Simulation summary

Ag2PbSiO4 in I-4, at 8 GPa by DFT-LDA → calculated band gap 1.39 eV
SrNi3O4 in Cmmm by PBEsol+DMFT → largest lasting moment of a d shell in the paramagnet 1.848 μB, largest instantaneous moment of a d shell 1.906 μB
K2NiF4-type Sr2CrO4, spins up-up-down by HSE03 → net magnetic moment 0.10 μB per atom
body-centered cubic niobium, +1.6% biaxial strain in the (110) plane by ADP (force field) → volume 18.0 Å³ per atom [experimental value: unstrained Nb (Im-3m): volume 17.98 Å³/atom (diffraction)]
magnesium sulfide (MgS) in R3m, No. 160 by PET-OMat-S (machine-learned potential) → elastic constant C44 18.03 GPa, Poisson's ratio (Hill average) 0.346, longitudinal speed of sound in a polycrystal 6.307 km/s, transverse speed of sound in a polycrystal 3.063 km/s, elastic Debye temperature 359.9 K
As1 Ba2 Bi1 Li2 in Amm2, No. 38 by vdW-DF-C09 → hole mass (harmonic mean over directions) 0.207 m_e
Ni1 O4 V1 in Imma, No. 74, +1.2% biaxial strain in the (001) plane by DFT (PBEsol) (remark: doubtful) → energy relative to the unstrained cell 4.027 meV/atom, mean in-plane stress, positive in tension 5.997 GPa
Fe4 In1 Ti1 in F-43m, No. 216, +2.4% biaxial strain in the (111) plane, other dimensions held by DFT-LDA (remark: doubtful) → energy relative to the unstrained cell 19.59 meV/atom, mean in-plane stress, positive in tension 10.09 GPa
β-tin selenide in Cmcm, No. 63, +1.5% biaxial strain in the (001) plane by r2SCAN+rVV10 → energy relative to the unstrained cell 2.398 meV/atom, mean in-plane stress, positive in tension 0.934 GPa
MgSc2GeN4 in I-42m, -0.5% uniaxial strain along [100] by HSE06 hybrid DFT → volume 13.2 Å³ per atom
C3 P2 Ta5 in R-3m, No. 166, +3% uniaxial strain along [0001], other dimensions held by HSE06 hybrid DFT → density of states within about 0.2 eV of the Fermi level 0.224 states/eV per atom
Ni1 Si4 Zr4 in C2/m, No. 12 by PET-OMat-S (machine-learned potential) → bulk modulus 140 GPa